Calculated properties

With r2SCAN, we obtain for Ag1 Ba1 Mg2 Zn1 [No. 107] an average volume per atom of 26.3 Å^3/atom.
Calculations on KTaO3 [P4mm] with LDA yield an average volume per atom of 12.3 Å^3/atom. In experiments on KTaO3 (Pm-3m), the volume is 12.69 Å³/atom (298 K, diffraction).
With WC, we obtain for Mo1 Nb2 O10 W1 [No. 115] an average volume per atom of 13.9 Å^3/atom.
With PBEsol, we obtain for ScGa2InO6 [C2/c] an average volume per atom of 12.0 Å^3/atom.
Calculations on Ca1 H1 N1 Sr1 [No. 74] with PET-OMAD-S (machine-learned potential) yield an average volume per atom of 17.4 Å^3/atom.
Calculations on HfTiTe4 [P2/m] with r2SCAN+D3(BJ) yield an average volume per atom of 28.9 Å^3/atom.
With r2SCAN+rVV10, we obtain for Hf5 Ti1 Zr3 [No. 189] an average volume per atom of 21.5 Å^3/atom.
With PBEsol, we obtain for O4 Sn1 Zr1 [No. 119] an average volume per atom of 14.1 Å^3/atom.
Calculations on Cu1 Hf5 Te2 Ti1 [No. 38] with HSE06 yield an average volume per atom of 20.3 Å^3/atom.
With EAM (force field), we obtain for Co8Pt [I4/mmm] an average volume per atom of 11.4 Å^3/atom.
Calculations on S1 Zr1 [No. 109] with PBEsol yield an average volume per atom of 17.2 Å^3/atom. Experimentally, S1 Zr1 (P4/nmm) has a volume of 19.88 Å³/atom (diffraction).
Calculations on AgF2 [I4/mcm] with r2SCAN+rVV10 yield an average volume per atom of 13.5 Å^3/atom. In experiments on AgF2 (Pbca), the volume is 13.59 Å³/atom (diffraction).
Calculations on YMn2GeSi [I4mm] with PBEsol yield an average volume per atom of 15.6 Å^3/atom.
With PET-OMat-S (machine-learned potential), we obtain for C1 Ge4 Si4 Sn1 [No. 1] an average volume per atom of 20.4 Å^3/atom.
With PBEsol, we obtain for Hf1 Si2 Ta3 [No. 42] an average volume per atom of 16.3 Å^3/atom.
With HSE06, we obtain for LaZrSbO6 [P312] an average volume per atom of 14.4 Å^3/atom.